DFT results

Formula	Symmetry	expt.	Method	Result
monoclinic In2Ga7Te9	C2/m	-	HSE06	theoretical minimum direct energy gap 1.91 eV
ThZnAsN	P4/nmm	-	HSE06	theoretical minimum direct energy gap 1.05 eV; theoretical band gap with SOC 0.89 eV
monoclinic ordered Bi2Te2.5S0.5	Cm	-	HSE06	theoretical minimum direct energy gap 0.67 eV; theoretical band gap with SOC 0.00 eV
orthorhombic ZnTeO4	Pbcn	-	HSE06	theoretical minimum direct energy gap 2.49 eV; theoretical band gap with SOC 2.49 eV
triclinic Cd3Zn7Al4Se15	P1	-	HSE06	theoretical minimum direct energy gap 2.77 eV
monoclinic CuScTiO4	C2/m	-	r2SCAN+U	theoretical minimum direct energy gap 1.73 eV
monoclinic CaAg5BeAl5Te12	C2	-	HSEsol	theoretical minimum direct energy gap 2.03 eV; density ρ 5.22 g/cm3; E_compound − E_competing phases 64 meV/atom
monoclinic nickel(II) tungstate (NiWO4)	P2/c	NiWO4 (P2/c): smallest direct gap 3.0 eV (nanostructure, UV-Vis-NIR absorbance)	HSE06	theoretical minimum direct energy gap 4.05 eV
CrSi11O25	C2	-	HSE06	theoretical minimum direct energy gap 4.25 eV
tetragonal RbKLi2O2	P4/nmm	-	HSE06	theoretical minimum direct energy gap 3.81 eV
trigonal Ba3P6O6N8	P-3	-	HSE06	theoretical minimum direct energy gap 6.19 eV
monoclinic Na8GdGa6Ge5O24(CH4)(BH4)	P2	-	HSE06	theoretical minimum direct energy gap 4.92 eV
Mg3V2O8	P4332	Mg3V2O8 (Cmce): optical gap 3.85 eV (fundamental absorption boundary, optical absorption); Mg3V2O8 (orthorhombic, Cmce): density 3.473 g/cm³ (calculated crystallographic density)	HSE06	theoretical minimum direct energy gap 5.19 eV; density ρ 3.51 g/cm3; E_compound − E_competing phases 13 meV/atom
orthorhombic Ba2Ge	Pnma	-	HSE06	theoretical minimum direct energy gap 0.31 eV; theoretical band gap with SOC 0.32 eV
rhombohedral Mg3V5O8	R-3m	-	r2SCAN+U	theoretical minimum direct energy gap 2.04 eV
cubic Cu3In5As2Se6	I-43m	-	HSE06	theoretical minimum direct energy gap 0.70 eV